Calculated properties

Compound	Space group	Case	Theory	Result	measured
CoPt₄	I4/mmm	(001)-plane biaxial strain: +1.6%	PBEsol+DMFT	largest long-lived d-shell local moment in the paramagnetic state 1.370 μB; largest instantaneous d-shell magnetic moment 1.812 μB; quasiparticle mass enhancement factor m*/mb 2.112	-
ramsdellite titanium dioxide	-	-	HSE12	calculated energy gap 4.6 eV	TiO2 (phase not stated): band gap = 3.03 eV (0 K)
In2Ga3P4Sb	Cm	-	PET-OMat-S (machine-learned potential)	V/N 25 Å³ per atom	-
CdIn7	Fm-3m	-	r²SCAN	lattice constant a 9.382 Å; ρ_calc 7.369 g/cc; mean nearest-neighbour distance 3.317 Å	-
RhCo₇	Fm3̄m	(001)-plane biaxial strain: +1.5%	PET-OMat-S (machine-learned potential)	V/N 12 Å³ per atom	-
Pd₄Ag₃Al	I4/mmm	-	GGA-PBEsol	lowest q = 0 optical phonon frequency ν_opt (minus sign if imaginary) 100.7 cm^-1	-
TiPt₂SSe₅	P3m1	(0001)-plane biaxial strain: +3%	r2SCAN+D3(BJ)	D(E) averaged from about 0.2 eV below to about 0.2 eV above EF 0.212 states/eV per atom; energy relative to the unstrained structure 18.75 meV atom⁻¹; average in-plane stress (tensile positive) 4.715 GPa	-
Nb₄Mo₃Ir₂	P3̄m1	-	vdW-DF-cx	D(E) averaged from about 0.2 eV below to about 0.2 eV above EF 0.915 states/eV per atom	-
rock-salt uranium antimonide	-	-	rVV10	magnetic moment 1.4 μB/atom	-
Ga₄Al₂PSb₅	R3	ε_biax = -4.5% in the (101̄0) plane, all other strains zero	r²SCAN	energy relative to the unstrained structure 55.44 meV atom⁻¹; average in-plane stress (tensile positive) -7.753 GPa	-
Mo₄Co₃Cu₃	P3m1	-	r²SCAN	V/N 13 Å³ per atom	-
CdScPdNi	F4̄3m	-	WC	formation energy from the elements -0.5 eV/atom	-
HgCd₂Te₃	Imm2	-	SG4	elastic Debye temperature θD 148.5 K	-
CeCoSb2	P4/nmm	+1.6% biaxial strain in the (110) plane	r²SCAN	D(E) averaged from about 0.2 eV below to about 0.2 eV above EF 0.993 states/eV per atom; near-EF spin polarization 35.54 %; largest local spin magnetic moment μ_spin 1.186 μB	-
Sc2Bi2TeSe	P4mm	-1% biaxial strain in the (100) plane	r2SCAN+rVV10	D(E) averaged from about 0.2 eV below to about 0.2 eV above EF 0.143 states/eV per atom; energy relative to the unstrained structure 1.500 meV atom⁻¹; average in-plane stress (tensile positive) -0.920 GPa	-
chromium arsenide	I4₁md	-	HSE	calculated energy gap 0.0 eV	CrAs (Pnma): band gap = 0 eV (a metal, no gap)